| Formula | Space group | Case | Method | Remark | Result | experiment |
|---|---|---|---|---|---|---|
| La5Co3NbO13 | P21 | temperature: 300 | r²SCAN+U | - | four-phonon scattering fraction for heat-carrying modes at room temperature from the Boltzmann transport equation with r2SCAN+U 4.3 %; MFP above which phonons contribute half of κL at room temperature from the Boltzmann transport equation with r²SCAN+U 26.8 nm | - |
| Mo4RuAl6B4 | Immm | spin-orbit: if heavy | r2SCAN meta-GGA | - | electrical resistivity of a square nanowire 8 nm wide at room temperature (r2SCAN, with any SOC correction) 30.3 micro-ohm cm | - |
| corundum-type chromic oxide | - | - | r²SCAN+U | - | cell volume per atom 9.7 Å3/atom | volume 9.62 Å³/atom (diffraction) |
| HfP2O7 (hafnium diphosphate) | P21/c | - | HSEsol | - | magnetization M 0.00 μB per atom | - |
| K2Hf3O6(O2) | P21/m | (100) facet | r2SCAN meta-GGA | - | E_vac − E_VBM 3.20 eV | - |
| ZrSn3O8 | P2/c | - | r2SCAN meta-GGA | - | G-modulus 86 GPa; Young modulus 224 GPa | - |
| BiTeI (bismuth telluride iodide) | F-43m | (211) facet | r²SCAN+rVV10 | may be polar | surface energy 0.30 J m-2 | - |
| pyrite-type manganese diselenide | - | - | HSE06 hybrid DFT | - | computed Eg (direct) 1.87 eV; computed energy gap including spin-orbit interaction 1.60 eV | - |
| Mg3Al8Si3P14 | P1 | - | DFT (PBEsol) | - | K0 82 GPa | - |
| Hf2B2C | R-3m | - | r2SCAN meta-GGA | - | G-modulus 222 GPa; Young modulus 513 GPa | - |
| RbBa3Ca12Nb16O48 | Pmmm | - | r2SCAN meta-GGA | - | width of the transparency window above the lowest plasmon 2.73 eV; photon-energy span of the hyperbolic band 0.00 eV; CIE 1976 a,b chroma 73; lightness index L* 40; a* 69; b* component in CIE L*a*b* color space 23 | - |
| GeSb2Te4 (GST-124) | R3m | - | r²SCAN+rVV10 | - | E_f -0.10 eV per atom | GeSb2Te4 (layered tetradymite-like, R-3m): formation enthalpy -79.14 kJ/mol (298 K, silver-saturated, extrapolated from 455-505 K, EMF of galvanic cells) |
| NaFeAlH6 | P312 | - | the Bethe-Salpeter equation (on r²SCAN's bands) | - | BSE binding energy of the lowest singlet exciton 0.961 eV; exciton singlet–triplet splitting 374.9 meV; f_osc (first bright exciton, optimal polarization) 0.3 per nm³; total oscillator strength of the lowest bright exciton 0.19 per nm³; offset above S1 of the lowest singlet exciton that is not optically dark 0.000 meV; energy offset ΔE of the lowest optically bright exciton from the lowest singlet state 676 meV | - |
| CuPd3O4 | Pnnm | temperature: 300 | Boltzmann equation in PET-MAD, on a structure that the potential relaxed and DFT didn't | - | relative coherence contribution to the lattice thermal conductivity at room temperature (BTE, machine-learned potential) 0.86 %; four-phonon scattering fraction for heat-carrying phonons at room temperature (BTE, MLIP) 6.6 %; phonon MFP at 50% of cumulative κL at room temperature from the Boltzmann transport equation with an MLIP 109.2 nm; lattice contribution to the a-axis thermal conductivity at room temperature (MLFF + BTE) 32.73 W/mK; BTE-calculated LTC along the b axis at room temperature using a machine-learning force field (MLFF) 34.72 W/mK; c-axis κ_lat at room temperature from Boltzmann transport with a machine-learned force field 39.19 W/mK | - |
| Rh4Pd4Ge | I4/mmm | - | r²SCAN, intrinsic part, bands filled at 300 K | without its moments | r2SCAN SHC 780 ħ/e S/cm; unconventional spin Hall conductivity (r²SCAN, spin polarisation along the spin flow) 79 ħ/e S/cm | - |
| NO2F (nitryl fluoride) | Aea2 | - | HSE06 hybrid DFT | - | computed bandgap 6.74 eV | - |
| CuPtF6 | P-1 | temperature: 300 | Boltzmann equation in the hybrid HSE06 | - | HSE06-BTE average phonon linewidth normalized by frequency at room temperature 4.86 %; coherence (tunnelling) conductivity normalised to total κL at room temperature (HSE06 + BTE) 11.96 % | - |
| RuTeSe | Pmn21 | wavelength: 670, thickness: 2500, diameter: 30, bias: 5, gap: HSE06, bands: semilocal | AMSET (on r²SCAN's bands) | - | photodiode electron mobility μn 83.5 cm²/(V s); hole mobility in the photodiode 158.0 cm²/(V s) | - |
| BaO (barium monoxide) | P63/mmc | carriers: electrons | a model fitted to full electron-phonon transport (PBEsol, on bands fitted to HSE06's) | - | peak directionally averaged thermoelectric power factor for electrons, predicted by a model fit to full matrix elements 1.4 μW/(cm K²) | - |
| CdZnInOF5 | Pca21 | - | r²SCAN+rVV10 | - | E_f -2.47 eV per atom | - |
| Mo4TcSi3 | I4/mcm | - | r2SCAN meta-GGA | - | K0 262 GPa | - |
| Ba2HfNbO6 | Fm-3m | - | r²SCAN+rVV10 | - | K0 183 GPa | - |
| Mg3Al2Sb4 | P-3m1 | - | HSE06 hybrid DFT | - | cell volume per atom 28.3 Å3/atom | - |
| Pt3B2 | P63/mmc | - | r2SCAN meta-GGA | - | magnetization M 0.00 μB per atom | - |